Simulation summary

Ta4Nb2C3 (Cm)
functional: DFT-PBEsol
density of states within about 0.4 eV of the Fermi energy: 0.412 states/eV per atom

CdCl2 (cadmium chloride) (R-3m), neutral vacant Cl site, 48-atom simulation cell
functional: r2SCAN+D3(BJ)
average outward displacement of the defect's nearest neighbors: -0.157 angstrom
largest host-atom relaxation distance: 0.168 angstrom

zinc-blende GaSb (F-43m)
functional: MACE-MPA-0 (machine-learned potential)
volume per atom: 29.8 Å^3/atom

(1 1 0)-oriented Si2CGe surface (Pmc2_1), 12.0 Å slab
functional: DFT-PBE
CBM depth below vacuum: 4.08 eV

HfTaZr2Nb4W4 (Pmm2)
functional: DFT (LDA)
density of states within about 0.4 eV of the Fermi energy: 0.717 states/eV per atom
mixing energy relative to HfZrNb2W2 and TaZrNb2W2 in the Pmma structure: -2.789 meV/atom

InGa3Al4P6As2 (Cm)
functional: DFT-PBEsol
remark: doubtful: it includes the strain energy of another functional's geometry
mixing energy relative to Ga2Al2P3As and In2Al2P3As in the Amm2 structure: 6.150 meV/atom

(0 0 1)-oriented rutile tin dioxide surface, 8.0 Å slab
functional: PBE0@PBE
VBM depth below vacuum: 8.25 eV
experiment: SnO2 (P42/mnm): ionisation energy 7.9 eV

Sb2Se3 (Pnma), sheet, 1 layer
functional: DFT (LDA)
VBM depth below vacuum: 5.47 eV
experiment: Sb2Se3 (orthorhombic, Pbnm setting, Pnma): ionisation energy 5.13 eV ((100) face, XPS valence band edge and secondary electron cut-off)